Calculated properties

[r2SCAN] tetragonal PbSe2 (I4/mcm): lattice constant a = 6.478 Å, lattice constant c = 7.801 Å, density = 7.409 g/cm³, mean distance to the nearest neighbour = 2.653 Å; vs measured: a = 6.427, c = 7.703 Å (powder X-ray diffraction)
[r2SCAN] orthorhombic IrRu5V2 (Amm2): lattice constant a = 4.240 Å, lattice constant b = 5.414 Å, lattice constant c = 9.402 Å, density = 12.30 g/cm³, mean distance to the nearest neighbour = 2.618 Å
[r2SCAN+D3(BJ)] trigonal Hf2PtS4Se2 (P3m1): lattice constant a = 3.643 Å, lattice constant c = 17.34 Å, density = 6.985 g/cm³, mean distance to the nearest neighbour = 2.520 Å
[r2SCAN] orthorhombic GeZr (Cmcm): lattice constant a = 3.829 Å, lattice constant b = 10.14 Å, lattice constant c = 3.865 Å, density = 7.249 g/cm³, mean distance to the nearest neighbour = 2.684 Å
[r2SCAN] SiGe (Imm2), -2.4% biaxial strain in the (001) plane: lattice constant a = 3.824 Å, lattice constant b = 6.615 Å, lattice constant c = 6.898 Å, density = 3.833 g/cm³, mean distance to the nearest neighbour = 2.349 Å, shortest distance from Ge to its first shell of neighbours = 2.355 Å
[HSE06] orthorhombic InN4ScY2 (Pmmm): lattice constant a = 3.362 Å, lattice constant b = 4.721 Å, lattice constant c = 6.702 Å, density = 6.145 g/cm³, mean distance to the nearest neighbour = 2.343 Å
[r2SCAN] tetragonal IrSiSr (P4/nmm): lattice constant a = 4.096 Å, lattice constant c = 8.805 Å, density = 6.921 g/cm³, mean distance to the nearest neighbour = 2.673 Å
[r2SCAN] tetragonal AuIn3Sb4 (I-42m): lattice constant a = 6.369 Å, lattice constant c = 13.28 Å, density = 6.342 g/cm³, mean distance to the nearest neighbour = 2.738 Å
[r2SCAN] HfZr2PbO8 (I-42m), at 10 GPa: lattice constant a = 5.071 Å, lattice constant c = 10.38 Å, density = 8.664 g/cm³, mean distance to the nearest neighbour = 2.068 Å, shortest distance from O to its first shell of neighbours = 2.062 Å, longest distance from O to its first shell of neighbours = 2.100 Å
[r2SCAN] tetragonal As2Ba2MnO2Zn2 (I4/mmm), (001) biaxial strain, ε = -1%: lattice constant a = 4.180 Å, lattice constant c = 19.68 Å, density = 6.201 g/cm³, mean distance to the nearest neighbour = 2.446 Å, shortest distance from Mn to its first shell of neighbours = 2.090 Å, longest distance from Mn to its first shell of neighbours = 2.090 Å; vs measured: unstrained As2Ba2MnO2Zn2 (I4/mmm): a = 4.243, c = 19.509 Å (295 K, powder neutron diffraction)
[r2SCAN] tetragonal Ag2CdTe4V (I-42m): lattice constant a = 6.341 Å, lattice constant c = 12.69 Å, density = 5.791 g/cm³, mean distance to the nearest neighbour = 2.669 Å, shortest distance from V to its first shell of neighbours = 2.589 Å, longest distance from V to its first shell of neighbours = 2.589 Å
[r2SCAN] trigonal BaSi2 (P-3m1), -2.4% [11-20] uniaxial strain: lattice constant a = 4.056 Å, lattice constant c = 5.406 Å, density = 4.241 g/cm³, mean distance to the nearest neighbour = 2.712 Å, shortest distance from Ba to its first shell of neighbours = 3.306 Å, longest distance from Ba to its first shell of neighbours = 3.316 Å; vs measured: BaSi2 (high-pressure form, EuGe2 type, P-3m1): density = 4.26 g/cm³; unstrained BaSi2 (P-3m1): a = 4.061, c = 5.293 Å (polycrystal, powder XRD)